DFT results

Formula & Symmetry & Case & Method & Remark & Result & experiment \\
\hline
Al$_{2}$BN$_{3}$ & Cmc2$_{1}$ & - & r²SCAN & - & ρ 3.390 g/cm^3; average nearest-neighbor distance ⟨d$_{NN}$⟩ 1.694 Å; unit cell dimension a 8.845 Å; unit cell dimension b 5.085 Å; length of lattice vector c 4.653 Å; average of the 4 shortest interatomic distances from the B site 1.610 Å & - \\
Zr2Ni2Sn & Cmmm & - & LDA & - & cell volume per atom 17 Å^3/atom & Zr2Ni2Sn (P4/mbm): volume 17.05 Å³/atom (diffraction) \\
Ba4SeTe3 & Cmmm & - & SevenNet-l3i5 (machine-learned potential) & without LO-TO splitting & highest optical phonon frequency at Γ 107 cm^-1 & - \\
GeO$_{8}$Sn$_{3}$ & Immm & - & r2SCAN+D3(BJ) & - & ⟨ε$_{∞}$⟩ 4.148; long-wavelength index of refraction (isotropic average) 2.037 & - \\
Ag$_{2}$AlLu$_{3}$ & P$\bar{3}$m1 & on the lattice of Y3Ag2Al & GGA-PBEsol & - & phonon-limited basal-plane resistivity at room temperature 42.68 μΩ-cm; c-axis ρ$_{e}$-ph at room temperature 57.30 μΩ-cm; λ$_{ep}$ 0.501; mean free path l$_{e}$ of conduction electrons at room temperature 3.837 nm & - \\
CaRhMnSi2 & I-4m2 & - & r²SCAN & - & enthalpy of formation -0.7 eV per atom & - \\
zinc-blende magnesium selenide & F$\bar{4}$3m & - & r²SCAN & - & Tr(κ$_{L}$)/3 at room temperature 27.49 W/m-K; mean κ$_{lat}$ of the monoisotopic crystal at room temperature 30.52 W/m-K & - \\
PPdSr & I4$_{1}$md & -1.5% uniaxial strain along [100] & SG4 & - & cell volume per atom 21 Å^3/atom & - \\
VPt3 & Pm-3m & -1.5% uniaxial strain along [001] & r²SCAN & - & ρ 17.92 g/cm^3; average nearest-neighbor distance ⟨d$_{NN}$⟩ 2.743 Å; distance from vanadium to the closest atom in its first coordination shell 2.743 Å; maximum distance from V to its first-shell neighbors 2.771 Å; strain averaged over the two transverse directions 0.529 % & - \\
VW & Fd$\bar{3}$m & - & WC & - & DOS near E$_{F}$ (about ±0.2 eV) 0.913 states/eV per atom; avg. Fermi velocity v$_{F}$ 5.064 10⁵ m/s & - \\
Ba$_{2}$O$_{6}$SbSc & Fm$\bar{3}$m & - & r²SCAN & without LO-TO splitting & highest optical phonon frequency at Γ 748 cm^-1 & - \\
Ir$_{2}$ZnZr & P4/mmm & -0.75% biaxial strain in the (110) plane & GGA-PBEsol & - & cell volume per atom 15 Å^3/atom & - \\